[DFT (LDA)] CuHf [Pm-3m]: D(E) averaged from about 0.2 eV below to about 0.2 eV above E_F = 1.332 states/eV per atom, mean Fermi speed = 2.919 10⁵ m/s
[OFR2] Ta5Cr4Co [P4/mmm]: D(E) averaged from about 0.2 eV below to about 0.2 eV above E_F = 0.770 states/eV per atom
[DFT-PBEsol] AlRh6Zr [P4/mmm]: D(E) averaged from about 0.2 eV below to about 0.2 eV above E_F = 0.798 states/eV per atom
[DFT-PBEsol] Ge4MoNb2Zr [R-3m]: D(E) averaged from about 0.2 eV below to about 0.2 eV above E_F = 0.848 states/eV per atom
[DFT (LDA)] PdCoNi2B4 [Pm]: D(E) averaged from about 0.2 eV below to about 0.2 eV above E_F = 0.521 states/eV per atom
[LAK] AlTa4W5 [P4/mmm]: D(E) averaged from about 0.2 eV below to about 0.2 eV above E_F = 0.712 states/eV per atom
[HSEsol+SOC] Ag2AlCuSc4 [R-3m]: D(E) averaged from about 0.2 eV below to about 0.2 eV above E_F = 0.553 states/eV per atom
[DFT-PBEsol] ClK2N2 [C2/m]: D(E) averaged from about 0.2 eV below to about 0.2 eV above E_F = 0.533 states/eV per atom
[SCAN+rVV10] BaCa2Cu2Ga2 [R-3m]: D(E) averaged from about 0.2 eV below to about 0.2 eV above E_F = 0.710 states/eV per atom
[TM] Al3Au5 [Cmmm], cell parameters taken from Pt5Al3: D(E) averaged from about 0.2 eV below to about 0.2 eV above E_F = 0.242 states/eV per atom
[DFT-PBEsol] GdCo2Ge2 [I4/mmm], on the lattice of NpCo2Ge2: D(E) averaged from about 0.2 eV below to about 0.2 eV above E_F = 0.652 states/eV per atom, near-E_F spin polarization = 7.29 %, maximum local spin moment = 6.951 Bohr magnetons
[DFT (LDA)] cubic GaMn3 [Fm-3m], external pressure of 1.5 GPa: D(E) averaged from about 0.2 eV below to about 0.2 eV above E_F = 1.172 states/eV per atom, mean Fermi speed = 1.673 10⁵ m/s, near-E_F spin polarization = 80.35 %, maximum local spin moment = 1.926 Bohr magnetons; vs experiment: GaMn3 (I4/mmm) at ambient pressure: ordered moment 3 μB (powder, for Mn, neutron diffraction)
[DFT-r2SCAN] Mg2Hf2Sc [I4/mmm]: D(E) averaged from about 0.2 eV below to about 0.2 eV above E_F = 0.872 states/eV per atom, Hill shear modulus = 37.53 GPa, aggregate Young's modulus Y (VRH) = 95.01 GPa, elastic stiffness constant C11 = 119.0 GPa, elastic stiffness constant C12 = 39.58 GPa, elastic stiffness constant C13 = 50.72 GPa
[DFT-HSE06] Zr6AlCrO2 [Amm2], at 8 GPa: D(E) averaged from about 0.2 eV below to about 0.2 eV above E_F = 0.497 states/eV per atom
[MS2] Pb3CGe2 [Imm2], at 6 GPa: D(E) averaged from about 0.2 eV below to about 0.2 eV above E_F = 0.143 states/eV per atom
[DFT-HSE06] CdIrSn2 [Cmcm]: D(E) averaged from about 0.2 eV below to about 0.2 eV above E_F = 0.266 states/eV per atom
[DFT-r2SCAN] Sn3C2Si3 [P3m1]: D(E) averaged from about 0.2 eV below to about 0.2 eV above E_F = 0.309 states/eV per atom
[DFT-r2SCAN] Hf2GaN [R-3m], -1.5% uniaxial strain along [11-20]: D(E) averaged from about 0.2 eV below to about 0.2 eV above E_F = 0.335 states/eV per atom, mean Fermi speed = 5.614 10⁵ m/s, strain energy E_s = 2.828 meV/atom, uniaxial tensile stress (negative in compression) = -3.832 GPa
[DFT-r2SCAN] Al6CoGe2 [P-6], ε_[11-20] = -4.5%, uniaxial: D(E) averaged from about 0.2 eV below to about 0.2 eV above E_F = 0.351 states/eV per atom, strain energy E_s = 7.330 meV/atom, uniaxial tensile stress (negative in compression) = -1.814 GPa
[r²SCAN+D3(BJ)] ordered GaP0.5As0.5 [P4/mmm]: D(E) averaged from about 0.2 eV below to about 0.2 eV above E_F = 0.467 states/eV per atom, mean Fermi speed = 7.522 10⁵ m/s
[DFT-r2SCAN] AlCoPtTa [F-43m]: D(E) averaged from about 0.2 eV below to about 0.2 eV above E_F = 0.654 states/eV per atom, mean Fermi speed = 3.313 10⁵ m/s, near-E_F spin polarization = -45.07 %, maximum local spin moment = 1.656 Bohr magnetons
[LDA (VWN)] Os2Pu [Fd-3m]: D(E) averaged from about 0.2 eV below to about 0.2 eV above E_F = 2.186 states/eV per atom, near-E_F spin polarization = 75.28 %, maximum local spin moment = 4.444 Bohr magnetons
[DFT (LDA)] Ag2S3 [R-3m], external pressure of 5 GPa: D(E) averaged from about 0.2 eV below to about 0.2 eV above E_F = 0.423 states/eV per atom
[DFT-HSE06] ordered Mo1.5W1.5Si [R32]: D(E) averaged from about 0.2 eV below to about 0.2 eV above E_F = 0.324 states/eV per atom